## Ba2Au2CoO2Se2 (space group I4/mmm)
PET-OMat-S (machine-learned potential) results
bulk modulus B0: 66 GPa

## trigonal BaZnBiH (space group P3m1)
MACE-MPA-0 (machine-learned potential) results
elastic stiffness c44: 28.83 GPa
Poisson's ratio (Voigt–Reuss–Hill average): 0.258
polycrystalline P-wave velocity: 3.244 km s⁻¹
S-wave velocity of the polycrystalline material: 1.853 km s⁻¹
Debye temperature ΘD from the average sound velocity: 209.2 K

## rhombohedral CaCuF6 (space group R-3), ε_biax = -1.6% in the (0001) plane
r2SCAN results
ρ: 3.576 g cm⁻³
average nearest-neighbor distance: 1.875 Å
shortest bond length from Cu to its first coordination sphere: 1.817 Å
longest Cu bond length in the first coordination shell: 1.817 Å

## monoclinic Sr6AsN (space group C2/m)
HSE06 results
computed band-gap energy: 0.00 eV

## YHfIr2 (space group P4/mmm)
r2SCAN results
ρ0λ within the basal plane: 20.10 10⁻¹⁶ Ω m²
ρλ along the c-axis: 8.320 10⁻¹⁶ Ω m²

## orthorhombic Zn3Se2O (space group Cmc21)
r2SCAN results
harmonic mean of the directional hole effective masses: 0.858 m0
maximum zone-centre vibrational frequency of the computational cell: 451.0 cm-1
mixing enthalpy with respect to P63mc ZnO and P63mc ZnSe: 67.05 meV/atom

## ZnSe (space group P42/mnm)
r2SCAN results
static dielectric constant κ: 9.0
experimental value: ZnSe (zincblende, F-43m): static permittivity 9.2

## rhombohedral TlSnBr3 (space group R-3)
LDA results
remark: doubtful: it relaxed to a cell whose proportions differ from the given one's by over 8%
wavenumber of the lowest-lying optical phonon at the Brillouin zone centre (negative if imaginary): 31.17 cm-1

## BaSnV2O8 (space group P-3m1)
PBEsol results
ΔHf: -2.46 eV/atom

## SnGe2Si2 (space group R3m)
r2SCAN+rVV10 results
ΔHf: 0.10 eV/atom

## CuBS2 (space group I-42d)
r2SCAN+D3(BJ) results
computed band-gap energy: 1.93 eV
experimental value: band gap 3.61 eV (powder, UV-Vis diffuse reflectance)

## CdInGaSe2Te2 (space group C2), at 1 GPa
PBEsol results
cell volume per atom: 29.3 Å3/atom

## trigonal Sr2CdBr6 (space group P-31m), external pressure of 1.5 GPa
HSE06+D3 results
a-axis length: 7.445 Å
lattice parameter c: 6.070 Å
ρ: 4.372 g cm⁻³
average nearest-neighbor distance: 2.846 Å
⟨d⟩ from the Br site to its 3 NNs: 2.941 Å

## triclinic SiGeS2Se2 (space group P1)
mBEEF results
mixing enthalpy with respect to Cc GeSSe and Cc SiSSe: -5.343 meV/atom

## rhombohedral BaLa2HfO6 (space group R3)
r2SCAN results
cell volume per atom: 16.9 Å3/atom

## monoclinic SrCdH2O2F2 (space group Pm)
r2SCAN results
cell volume per atom: 13.0 Å3/atom

## cubic SrCaMgGa (space group F-43m)
r2SCAN results
ΔHf: -0.23 eV/atom

## trigonal MgCd2S3 (space group P-3m1), ε_biax = +4.5% in the (0001) plane
AM05 results
elastic strain energy: 30.35 meV/atom
mean in-plane stress σ∥ (positive = tensile): 5.538 GPa

## cubic MnCo7 (space group Fm-3m)
PBEsol results
cell volume per atom: 10.4 Å3/atom

## HfSn2S6 (space group R-3), at 1 GPa
HSE06+D3(BJ) results
computed direct band gap: 1.810 eV

## rhombohedral ScZnAlO4 (space group R3m), uniaxially strained by -2.4% along [0001]
PBEsol results
computed band-gap energy: 3.27 eV

## monoclinic Ca4TaNbAs6 (space group C2)
r2SCAN results
ΔHf: -0.93 eV/atom

## Al4P3As (space group Amm2)
PBEsol results
harmonic mean of the directional hole effective masses: 0.320 m0
Voigt–Reuss–Hill shear modulus: 44.13 GPa
modulus of elasticity (Hill average): 112.5 GPa
Poisson's ratio (Voigt–Reuss–Hill average): 0.274
Vickers hardness predicted by an empirical model: 6.663 GPa

## hexagonal ordered Mo0.25W0.75Se2 (space group P-6m2)
rVV10 results
wavenumber of the lowest-lying optical phonon at the Brillouin zone centre (negative if imaginary): 90.61 cm-1

## rhombohedral MnSiO3 (space group R-3)
HSE06 results
wavenumber of the lowest-lying optical phonon at the Brillouin zone centre (negative if imaginary): 174.2 cm-1

## CuCd2GaSe4 (space group I-4), -3.6% biaxial strain in the (110) plane
PBEsol results
cell volume per atom: 23.6 Å3/atom

## tetragonal Cs2CaBr2I2 (space group I4/mmm)
PBEsol results
me*: 0.43 m0

## MgLa2SnO6 (space group R-3)
B3LYP results
cell volume per atom: 13.2 Å3/atom

## Zr4Ta4Si3Ge (space group Amm2)
r2SCAN results
ρ: 9.434 g cm⁻³
average nearest-neighbor distance: 2.754 Å
a-axis length: 5.445 Å
lattice constant b: 5.445 Å
lattice parameter c: 14.79 Å
Ge–neighbour distance averaged over the 9 closest atoms: 2.790 Å

## niggliite (PtSn), ε_biax = +0.75% in the (0001) plane
HISS results
cell volume per atom: 20.2 Å3/atom
experimental value: unstrained PtSn (P63/mmc): volume 19.81 Å³/atom (diffraction)

## LiYPdSn (space group F-43m)
SevenNet-0 (machine-learned potential) results
cell volume per atom: 19.1 Å3/atom

## B3 ZnO, uniaxially strained by -2.4% along [110]
HSE06 results
wavenumber of the lowest-lying optical phonon at the Brillouin zone centre (negative if imaginary): 386.4 cm-1